{"compound": "ZrMoCN", "space_group": "#156", "method": "SevenNet-l3i5 (machine-learned potential)", "shear modulus (Hill average) [GPa]": 72.87, "Young's modulus (Hill average) [GPa]": 201.6, "elastic constant C11 [GPa]": 366.8, "elastic constant C12 [GPa]": 196.4, "elastic constant C13 [GPa]": 283.4, "elastic constant C33 [GPa]": 389.2}
{"compound": "TlSbSn2O6", "space_group": "#38", "method": "MACE-MPA-0 (machine-learned potential)", "shear modulus (Hill average) [GPa]": 49.56, "Young's modulus (Hill average) [GPa]": 128.4, "Poisson's ratio (Hill average)": 0.296, "longitudinal speed of sound in a polycrystal [km/s]": 4.748, "transverse speed of sound in a polycrystal [km/s]": 2.558, "elastic Debye temperature [K]": 349.0}
{"compound": "W3MoO12", "space_group": "#148", "method": "DFT (PBE)", "shear modulus (Hill average) [GPa]": 114.9, "Young's modulus (Hill average) [GPa]": 282.1, "elastic constant C11 [GPa]": 319.2, "elastic constant C12 [GPa]": 70.38, "elastic constant C13 [GPa]": 127.8}
{"compound": "CoFe", "space_group": "#221", "method": "EAM (force field)", "shear modulus (Hill average) [GPa]": 68.36, "Young's modulus (Hill average) [GPa]": 182.9, "energy relative to the P-6m2 structure [meV/atom]": -26.84, "Poisson's ratio (Hill average)": 0.338, "longitudinal speed of sound in a polycrystal [km/s]": 5.771, "transverse speed of sound in a polycrystal [km/s]": 2.856}
{"compound": "Sn3N4", "space_group": "I-43d", "method": "DFT (LDA)", "shear modulus (Hill average) [GPa]": 33.11, "Young's modulus (Hill average) [GPa]": 86.77, "elastic constant C11 [GPa]": 92.23, "elastic constant C12 [GPa]": 68.18, "elastic constant C44 [GPa]": 63.36, "measured": "Sn3N4 (γ, spinel, Fd-3m): shear modulus = 64 GPa (nanoindentation)"}
{"compound": "BaSrTi2O6", "space_group": "Fm-3m", "method": "DFT (LDA)", "shear modulus (Hill average) [GPa]": 125.1, "Young's modulus (Hill average) [GPa]": 309.9, "elastic constant C11 [GPa]": 362.2, "elastic constant C12 [GPa]": 115.5, "elastic constant C44 [GPa]": 126.3}
{"compound": "Sc2In2AlN5", "space_group": "#160", "method": "PET-OMat-S+D3(BJ) (machine-learned potential)", "shear modulus (Hill average) [GPa]": 122.6, "Young's modulus (Hill average) [GPa]": 304.2, "elastic constant C11 [GPa]": 373.4, "elastic constant C12 [GPa]": 125.3, "elastic constant C13 [GPa]": 90.78, "elastic constant C33 [GPa]": 400.3}
{"compound": "L12 La3In", "method": "MACE-MPA-0 (machine-learned potential)", "shear modulus (Hill average) [GPa]": 22.35, "Young's modulus (Hill average) [GPa]": 55.70, "elastic constant C11 [GPa]": 59.90, "elastic constant C12 [GPa]": 24.88, "elastic constant C44 [GPa]": 26.32, "Poisson's ratio (Hill average)": 0.246}
{"compound": "NaLaTi2O6", "space_group": "Fm-3m", "method": "DFT (PBE)", "shear modulus (Hill average) [GPa]": 100.8, "Young's modulus (Hill average) [GPa]": 254.8, "elastic constant C11 [GPa]": 328.7, "elastic constant C12 [GPa]": 105.8, "elastic constant C44 [GPa]": 94.22}
{"compound": "NiPdGe", "space_group": "P-62m", "method": "SevenNet-l3i5 (machine-learned potential)", "shear modulus (Hill average) [GPa]": 31.83, "Young's modulus (Hill average) [GPa]": 89.34, "elastic constant C11 [GPa]": 186.0, "elastic constant C12 [GPa]": 122.9, "elastic constant C13 [GPa]": 147.4, "elastic constant C33 [GPa]": 185.2}
{"compound": "TiWAl2", "space_group": "#123", "method": "EAM (force field)", "shear modulus (Hill average) [GPa]": 24.65, "Young's modulus (Hill average) [GPa]": 68.71, "elastic constant C11 [GPa]": 202.3, "elastic constant C12 [GPa]": 66.85, "elastic constant C13 [GPa]": 83.42, "elastic constant C33 [GPa]": 121.0}
{"compound": "WAlN2", "space_group": "#156", "method": "MACE-MPA-0 (machine-learned potential)", "shear modulus (Hill average) [GPa]": 73.50, "Young's modulus (Hill average) [GPa]": 199.2, "elastic constant C11 [GPa]": 345.8, "elastic constant C12 [GPa]": 194.9, "elastic constant C13 [GPa]": 169.6, "elastic constant C33 [GPa]": 310.3}
{"compound": "LT-TiPtGe", "method": "rSCAN", "shear modulus (Hill average) [GPa]": 75.22, "Young's modulus (Hill average) [GPa]": 196.8, "elastic constant C11 [GPa]": 226.3, "elastic constant C12 [GPa]": 143.4, "elastic constant C44 [GPa]": 112.1}
{"compound": "magnesium metagermanate", "space_group": "#155", "method": "DFT (PBE)", "shear modulus (Hill average) [GPa]": 96.51, "Young's modulus (Hill average) [GPa]": 243.7, "elastic constant C11 [GPa]": 303.1, "elastic constant C12 [GPa]": 120.9, "elastic constant C13 [GPa]": 89.05}
{"compound": "wurtzite GaN", "space_group": "P63mc", "method": "DFT (r2SCAN)", "shear modulus (Hill average) [GPa]": 115.6, "Young's modulus (Hill average) [GPa]": 290.6, "elastic constant C11 [GPa]": 378.9, "elastic constant C12 [GPa]": 142.6, "elastic constant C13 [GPa]": 92.91, "measured": "shear modulus = 123 GPa (isotropic average of measured elastic constants), Young's modulus = 308 GPa (single crystal), C11 = 390 GPa (298 K), C12 = 145 GPa (single crystal, 300 K), C13 = 106 GPa (single crystal, 300 K)"}
{"compound": "Ga8P3As2Sb3", "space_group": "#156", "method": "PET-MAD-S 1.6 (machine-learned potential)", "shear modulus (Hill average) [GPa]": 37.98, "Young's modulus (Hill average) [GPa]": 94.59, "elastic constant C11 [GPa]": 113.9, "elastic constant C12 [GPa]": 39.57, "elastic constant C13 [GPa]": 27.03, "elastic constant C33 [GPa]": 142.4}